DFT results

When cubic diamond (C) ((001) plane strained biaxially by -1.5%) is calculated with CHGNet 0.3.0+D3(BJ) (machine-learned potential), the volume is 5.5 Å³/atom. As measured, unstrained C (Fd-3m) has a volume of 5.67 Å³/atom (diffraction). We ran LDA on ordered Hg$_{0.5}$Zn$_{0.5}$S in R3m ((0001) plane strained biaxially by +2%) and found that its volume is 22.2 Å³/atom. When L10 FePd in P4/mmm is calculated with PBEsol, the volume is 13.3 Å³/atom. We ran MACE-MPA-0 (machine-learned potential) on LiMnF$_{3}$ in P2$_{1}$3 (remark: not the ground state) and found that its volume is 12.2 Å³/atom. We ran LDA on GeSi7 in P-43m (-2.4% biaxial strain in the (001) plane) and found that its volume is 19.5 Å³/atom. We ran rev-vdW-DF2 on ordered W$_{0.75}$Mo$_{0.25}$S$_{2}$ in Pmm2 and found that its volume is 17.9 Å³/atom. When SnMgO$_{2}$ in P4mm (under 8 GPa) is calculated with PBE+D3(BJ), the volume is 14.0 Å³/atom. When SnSSe in Cm ((100) plane strained biaxially by -2.4%) is calculated with PET-OMAD-S+D3(BJ) (machine-learned potential), the volume is 21.8 Å³/atom. When CuBiO$_{2}$ in P3m1 (under 4 GPa) is calculated with MACE-MPA-0 (machine-learned potential) (remark: doubtful), the volume is 15.8 Å³/atom. When monoclinic SnHfZr2Te8 in P2/m, no. 10 is calculated with WC, the volume is 30.3 Å³/atom. We ran PBEsol on matlockite-type BiOCl and found that its volume is 18.4 Å³/atom. Experiment gives BiOCl (P4/nmm) a volume of 18.52 Å³/atom (diffraction). We ran PBEsol on Li$_{2}$CuCl$_{3}$ in P$\bar{3}$m1 and found that its volume is 16.1 Å³/atom. When ordered Ga$_{0.5}$Al$_{0.5}$Sb in Pmn2$_{1}$ is calculated with SevenNet-l3i5 (machine-learned potential), the volume is 29.9 Å³/atom. We ran PET-MAD-S 1.6+D3(BJ) (machine-learned potential) on LuYAl2O6 in R32, rhombohedral (+1% biaxial strain in the (0001) plane) and found that its volume is 10.0 Å³/atom. We ran PBE on SrFe$_{2}$As$_{4}$ in Fddd and found that its volume is 20.7 Å³/atom. When MgCo5F12 in Cmmm is calculated with PBE+U, the volume is 11.9 Å³/atom.